Calculated properties

Cu2 Ni1 Sr1 (R3m, #160) / PET-OMat-S (machine-learned potential) / elastic constant C44: 12.99 GPa / Poisson's ratio (Hill average): 0.308 / longitudinal speed of sound in a polycrystal: 4.032 km/s / transverse speed of sound in a polycrystal: 2.125 km/s / elastic Debye temperature: 263.1 K
Al1 Ta2 W1 (P4/mmm, #123) / PET-OMat-S (machine-learned potential) / elastic constant C44: 89.88 GPa / Poisson's ratio (Hill average): 0.332 / longitudinal speed of sound in a polycrystal: 4.590 km/s / transverse speed of sound in a polycrystal: 2.305 km/s / elastic Debye temperature: 299.3 K
ThSi2-type uranium disilicide / PET-OMat-S (machine-learned potential) / elastic constant C44: 65.09 GPa / Poisson's ratio (Hill average): 0.313 / longitudinal speed of sound in a polycrystal: 4.609 km/s / transverse speed of sound in a polycrystal: 2.405 km/s / elastic Debye temperature: 306.4 K
tetrataenite (NiFe) / MEAM (force field) / elastic constant C44: 81.33 GPa / Poisson's ratio (Hill average): 0.326 / longitudinal speed of sound in a polycrystal: 5.761 km/s / transverse speed of sound in a polycrystal: 2.930 km/s / elastic Debye temperature: 432.9 K; vs measured: NiFe (alloy, Fm-3m): Debye temperature = 419 K (from elastic constants, from low-temperature single-crystal elastic constants)
InBiSe2 (R-3m) / PBEsol / elastic constant C44: 39.02 GPa / Poisson's ratio (Hill average): 0.277 / longitudinal speed of sound in a polycrystal: 3.170 km/s / transverse speed of sound in a polycrystal: 1.761 km/s / elastic Debye temperature: 193.9 K
Au1 Pd1 Pt1 Zn1 (P4/mmm, #123), 1 + 1 superlattice / PET-MAD-S 1.6 (machine-learned potential) / elastic constant C44: 88.51 GPa / Poisson's ratio (Hill average): 0.334 / longitudinal speed of sound in a polycrystal: 3.923 km/s / transverse speed of sound in a polycrystal: 1.960 km/s / elastic Debye temperature: 263.8 K
wurtzite ZnO (P63mc) / rigid-ion Morse (force field) / elastic constant C44: 43.19 GPa / Poisson's ratio (Hill average): 0.380 / longitudinal speed of sound in a polycrystal: 5.909 km/s / transverse speed of sound in a polycrystal: 2.597 km/s / elastic Debye temperature: 385.3 K; vs measured: C44 = 44 GPa (hexagonal), Poisson's ratio = 0.358 (hexagonal, 293 K, polycrystal average from single-crystal data), longitudinal speed of sound = 6400 m/s (hexagonal, point group 6mm, single crystal, extensional mode), transverse speed of sound = 2945 m/s (wurtzite), Debye temperature = 416 K (wurtzite, extrapolated to 0 K)
Mg2HgAs2 (P3m1) / PBEsol / elastic constant C44: 19.12 GPa / highest zone-centre vibration of the computed cell: 249.6 cm⁻¹ / Poisson's ratio (Hill average): 0.348 / longitudinal speed of sound in a polycrystal: 3.708 km/s / transverse speed of sound in a polycrystal: 1.790 km/s / elastic Debye temperature: 215.5 K
Ru2 Si2 Zr1 (I4/mmm, #139) / PET-OMAD-S (machine-learned potential) / elastic constant C44: 73.19 GPa / Poisson's ratio (Hill average): 0.322 / longitudinal speed of sound in a polycrystal: 6.186 km/s / transverse speed of sound in a polycrystal: 3.173 km/s / elastic Debye temperature: 426.6 K
Co4 Ni1 Pt1 (P6/mmm, #191) / PET-OMat-S (machine-learned potential) / elastic constant C44: 38.52 GPa / Poisson's ratio (Hill average): 0.333 / longitudinal speed of sound in a polycrystal: 5.024 km/s / transverse speed of sound in a polycrystal: 2.515 km/s / elastic Debye temperature: 368.0 K
Li2 O2 Sr1 (I4<sub>1</sub>/amd, #141) / MACE-MPA-0 (machine-learned potential) / elastic constant C44: 36.96 GPa / highest zone-centre vibration of the computed cell: 731.9 cm⁻¹ / Poisson's ratio (Hill average): 0.252 / longitudinal speed of sound in a polycrystal: 5.897 km/s / transverse speed of sound in a polycrystal: 3.397 km/s / elastic Debye temperature: 464.8 K
Se2 Sr1 Te1 (P-42<sub>1</sub>m, #113) / MACE-MPA-0 (machine-learned potential) / elastic constant C44: 8.02 GPa / highest zone-centre vibration of the computed cell: 189.6 cm⁻¹ / Poisson's ratio (Hill average): 0.328 / longitudinal speed of sound in a polycrystal: 2.915 km/s / transverse speed of sound in a polycrystal: 1.476 km/s / elastic Debye temperature: 160.8 K